Formula  Space group  Case  Method  Remark  Result  expt.
Sr$_{4}$Zr$_{3}$O$_{10}$  I4/mmm  -  TM  -  computed band gap 3.37 eV  -
Nb$_{2}$Mn$_{3}$Au  P6$_{3}$/mmc  -  MACE-MPA-0 (machine-learned potential)  -  volume 14.6 Å³/atom  -
Ge$_{7}$Si$_{2}$C$_{3}$  Cm  -  r²SCAN  -  volume 16.5 Å³/atom  -
PbGe$_{3}$O$_{8}$  C2/m  at the lattice parameters of SnGe$_{3}$O$_{8}$  DFT-LDA  -  hole mass (harmonic mean over directions) 1.407 m_e  -
Ba$_{2}$GaSbO$_{6}$  Fm$\bar{3}$m  -  GGA-PBEsol  -  Poisson's ratio (Hill average) 0.258; longitudinal speed of sound in a polycrystal 6.160 km/s; transverse speed of sound in a polycrystal 3.517 km/s; elastic Debye temperature 494.9 K  -
CsNa$_{2}$Sb  Fm$\bar{3}$m  -  GGA-PBEsol  -  electron effective mass 0.27 m_e  -
Pd$_{2}$NiGa  P4/mmm  -  r²SCAN  -  longitudinal speed of sound in a polycrystal 5.065 km/s; transverse speed of sound in a polycrystal 2.474 km/s; elastic Debye temperature 346.9 K  -
Mn$_{6}$NiBi$_{2}$  P$\bar{6}$2m  (10$\bar{1}$0) plane strained biaxially by -3%  GGA-PBEsol  doubtful  spin polarisation near the Fermi level 20.85 %  -
Mn$_{4}$FeRu$_{3}$Ni$_{4}$Sn$_{4}$  P$\bar{4}$3m  -  HSE  -  formation energy -0.26 eV/atom  -
IF$_{5}$  Cmc2$_{1}$  -  r2SCAN+D3(BJ)  doubtful: two programs disagree under rev-vdW-DF2  hole mass (harmonic mean over directions) 1.667 m_e  -
rhombohedral RbLaSe2  R-3m, No. 166  same cell size and shape as RbLaS2  GGA-PBEsol  -  elastic constant C13 43.43 GPa; elastic constant C33 76.12 GPa; elastic constant C44 34.95 GPa; Poisson's ratio (Hill average) 0.307; longitudinal speed of sound in a polycrystal 4.068 km/s; transverse speed of sound in a polycrystal 2.146 km/s  -
kotulskite (PdTe)  P6$_{3}$/mmc  -  PET-OMAD-S (machine-learned potential)  -  volume 21.1 Å³/atom  volume 21.17 Å³/atom (diffraction)
MgSc$_{2}$SiSe$_{6}$  R$\bar{3}$  -  vdW-DF-cx  doubtful  electron effective mass 0.20 m_e  -
Fe5Co2Pt  F222  on the lattice of Fe5Co2Ni  r²SCAN  -  magnetic moment 2.19 μB/atom  -
HfPo  F$\bar{4}$3m  -  PET-MAD-S 1.6 (machine-learned potential)  -  energy relative to the NiAs type structure 822.8 meV/atom  -
NaAu$_{3}$ZrTe$_{4}$  P$\bar{4}$2m  (100) plane strained biaxially by -3.6%  r²SCAN  -  volume 29.6 Å³/atom  -